Simulation summary

orthorhombic Fe4PtPdNi2 in Cmmm by PBEsol -> heat of formation -0.07 eV atom⁻¹
trigonal Fe2Co in P-3m1 by HSE06 -> electronic DOS in a window of about ±0.2 eV centered on the Fermi energy 0.301 states/eV per atom, spin polarization P close to the Fermi level -31.66 %, maximum site-projected spin moment 2.994 μB
Hg2MgTe3 in P-3m1 by PBEsol+D3(BJ) -> computed VBM–CBM gap 0.00 eV
HfNbCGe in P-3m1 by PBEsol -> cell volume per atom 14.8 Å³ per atom
C40 VSi2, +1% (11-20) biaxial strain, out-of-plane dimension fixed by MS-B86bl -> electronic DOS in a window of about ±0.2 eV centered on the Fermi energy 0.573 states/eV per atom, E(ε) − E(0) 4.016 meV/atom, average in-plane stress (tensile positive) 4.808 GPa
monoclinic AgCNS, +1.5% [100] uniaxial strain by HSE06 -> computed VBM–CBM gap 3.53 eV [expt.: AgCNS (C2/c): band gap = 3.4 eV (powder, nanostructure, diffuse reflectance)]
monoclinic Y2FeC2 in C2/m by PBEsol -> cell volume per atom 15.1 Å³ per atom
MnPd3Ni4 in Immm by MACE-MPA-0 (machine-learned potential) -> heat of formation -0.06 eV atom⁻¹
PbSi3C2Ge2 in Cm, at 1.5 GPa by r²SCAN -> cell volume per atom 17.9 Å³ per atom
orthorhombic Cr2B, +1.5% [100] uniaxial strain by PET-MAD-S 1.6 (machine-learned potential) -> cell volume per atom 9.3 Å³ per atom [expt.: unstrained Cr2B (I4/mcm): volume = 9.67 Å³/atom (diffraction)]
IrPtCo6Si4 in Pm, +0.5% biaxial strain in the (001) plane by PBEsol -> magnetic moment per atom 0.20 μ_B/atom
C2H6N10S2 in P-1, -1% biaxial strain in the (001) plane by PBE0-1/3 -> computed min. direct gap 4.786 eV
tetragonal LaPtPb2Si in I4mm by HSE06 -> electronic DOS in a window of about ±0.2 eV centered on the Fermi energy 0.255 states/eV per atom
NiAs-type VS in P63/mmc by LDA -> electronic DOS in a window of about ±0.2 eV centered on the Fermi energy 0.778 states/eV per atom, mean Fermi velocity ⟨vF⟩ 3.523 10⁵ m/s
tetragonal FrK2NbO4 in I-42m, [110]–[001] shear strain: +4.5% by PBEsol -> hole effective mass mh* harmonically averaged over directions 2.697 m_e, E(ε) − E(0) 1.540 meV/atom, stress in shear 0.547 GPa
InAl3AsSb3 in P3m1, on the lattice of GaAl3AsSb3 by HSE12s -> computed min. direct gap 1.119 eV
Hf2MoSiC4 in P3m1, P3m1 order with 10% unlike pairs by r²SCAN -> computed VBM–CBM gap 0.00 eV
tetragonal CuMoFe2Pt4 in P4/mmm, biaxial ε∥ = +1.5%, (001) plane by PBEsol -> magnetic moment per atom 0.86 μ_B/atom
V4Ir4Zn3Cu in I4mm by SevenNet-0 (machine-learned potential) -> elastic stiffness c44 52.54 GPa, ν (Hill average) 0.400, isotropic aggregate VP 4.455 km/s, isotropic aggregate VS 1.822 km/s, θD^el 258.4 K
SnSi2O6 in C222, P2 order with 33% unlike pairs by LDA (remark: doubtful: it includes the strain energy of another functional's geometry) -> ΔE relative to the C222 ordered structure (67% unlike pairs) 4.052 meV/atom
orthorhombic Mn3AlB4 in Pmmm by LDA -> magnetic moment per atom 0.24 μ_B/atom
orthorhombic Zr2N2Te in Immm by r²SCAN -> heat of formation -1.68 eV atom⁻¹
tetragonal ScPd2Ni in P4/mmm, non-spin-polarized by LDA -> electronic DOS in a window of about ±0.4 eV centered on the Fermi energy 0.968 states/eV per atom
tetragonal Ca3ScAu4 in P4/mmm, biaxial ε∥ = -3%, (001) plane by r2SCAN-L -> electronic DOS in a window of about ±0.2 eV centered on the Fermi energy 0.708 states/eV per atom